zinc-blende ZnSe (space group F-43m) by DFT (r2SCAN) → Hill-averaged shear modulus GH 30.78 GPa, Hill-averaged Young's modulus 79.87 GPa, elastic stiffness coefficient c11 91.06 GPa, elastic stiffness coefficient c12 52.96 GPa, elastic stiffness coefficient c44 42.46 GPa [experiment: shear modulus 29.1 GPa, Young's modulus 69 GPa, C11 80.96 GPa (cubic, single crystal, 298 K), C12 48.81 GPa (cubic, single crystal, 298 K, constant E), C44 44.1 GPa (298 K)]
GeSSe (space group P3m1) by r²SCAN+rVV10 → Hill-averaged shear modulus GH 24.48 GPa, Hill-averaged Young's modulus 61.23 GPa, elastic stiffness coefficient c11 151.9 GPa, elastic stiffness coefficient c12 44.17 GPa, elastic stiffness coefficient c13 10.98 GPa
NaAgO (space group P4/mmm) by DFT (PBEsol) → Hill-averaged shear modulus GH 33.82 GPa, Hill-averaged Young's modulus 85.61 GPa, elastic stiffness coefficient c11 75.77 GPa, elastic stiffness coefficient c12 30.52 GPa, elastic stiffness coefficient c13 27.96 GPa, elastic stiffness coefficient c33 311.9 GPa
PtRb2C2 (space group P-3m1) by DFT (r2SCAN) → Hill-averaged shear modulus GH 17.78 GPa, Hill-averaged Young's modulus 46.47 GPa, elastic stiffness coefficient c11 39.50 GPa, elastic stiffness coefficient c12 19.75 GPa, elastic stiffness coefficient c13 8.12 GPa
AlGa2ScO6 (space group R3) by MACE-MPA-0 (machine-learned potential) → Hill-averaged shear modulus GH 85.07 GPa, Hill-averaged Young's modulus 222.2 GPa, elastic stiffness coefficient c11 336.0 GPa, elastic stiffness coefficient c12 155.5 GPa, elastic stiffness coefficient c13 113.0 GPa, elastic stiffness coefficient c33 296.0 GPa
wurtzite zinc oxide (space group P63mc) by DFT (PBEsol) → Hill-averaged shear modulus GH 40.81 GPa, Hill-averaged Young's modulus 112.0 GPa, elastic stiffness coefficient c11 204.3 GPa, elastic stiffness coefficient c12 124.1 GPa, elastic stiffness coefficient c13 109.2 GPa [experiment: shear modulus 45.6 GPa (polycrystal, 298 K), Young's modulus 123.5 GPa (ceramic, pore-free), C11 209.7 GPa (zincite, single crystal, 298 K), C12 121 GPa (wurtzite), C13 105.1 GPa (single crystal)]
Ge5C3 (space group P-43m) by DFT (PBEsol) (remark: doubtful) → Hill-averaged shear modulus GH 96.25 GPa, Hill-averaged Young's modulus 233.9 GPa, elastic stiffness coefficient c44 116.7 GPa, Poisson's ratio (Voigt–Reuss–Hill average) 0.215, empirically predicted hardness HV 14.53 GPa, longitudinal sound velocity vl (polycrystalline) 6.795 km/s
silicon-I by PET-OMat-S (machine-learned potential) → Hill-averaged shear modulus GH 59.82 GPa, Hill-averaged Young's modulus 145.8 GPa, elastic stiffness coefficient c11 147.1 GPa, elastic stiffness coefficient c12 55.93 GPa, elastic stiffness coefficient c44 71.74 GPa, Poisson's ratio (Voigt–Reuss–Hill average) 0.218 [experiment: shear modulus 63.7 GPa (300 K), Young's modulus 169 GPa (diamond, 298 K, in the (111) plane), C11 166 GPa (diamond, single crystal, pure), C12 65 GPa (cubic, single crystal), C44 79.62 GPa (single crystal, 300 K), Poisson's ratio 0.28 (298 K)]